DFT results

Hf$_{3}$GeO$_{8}$ [I$\bar{4}$2m] was studied in DFT (r2SCAN), where its cell volume per atom equals 10.8 Å³ per atom.
Within DFT (PBEsol), CaInBr$_{3}$ [Pnma] is found to have a hole effective mass (harmonic mean over directions) of 0.979 m₀.
Within optPBE-vdW, γ-Ba$_{4}$Ta$_{2}$O$_{9}$ [P6$_{3}$/m] (remark: doubtful) is found to have a hole effective mass (harmonic mean over directions) of 3.256 m₀.
Sn$_{2}$ZnCdTe$_{4}$ [P3m1] (+1% (0001) biaxial strain) was studied in r2SCAN+rVV10, where its a-axis length equals 4.374 Å, its lattice constant c equals 16.99 Å, its mass per unit volume equals 5.459 g/cm³, its mean nearest-neighbour distance equals 2.779 Å, its minimum first-shell distance around Te equals 2.619 Å and its distance from Te to its farthest first-shell neighbor equals 2.953 Å.
Within DFT (PBEsol), Hf$_{5}$Ga$_{3}$ [P6$_{3}$/mcm] is found to have a ΔE$_{f}$ of -0.48 eV per atom. In the lab, it shows a formation enthalpy of -363.2 kJ/mol (298 K, direct synthesis calorimetry).
Au4Ge [I4/m] was studied in PET-OMAD-S (machine-learned potential) (remark: without LO-TO splitting), where its highest Γ-point phonon frequency equals 128 1/cm.
okayamalite (Ca$_{2}$B$_{2}$SiO$_{7}$) (+1% uniaxial strain parallel to [100]) was studied in PBE0, where its computed minimum direct band gap equals 8.521 eV.
HfWMn$_{4}$ [F$\bar{4}$3m] was studied in MS2, where its ΔE$_{f}$ equals -0.02 eV per atom.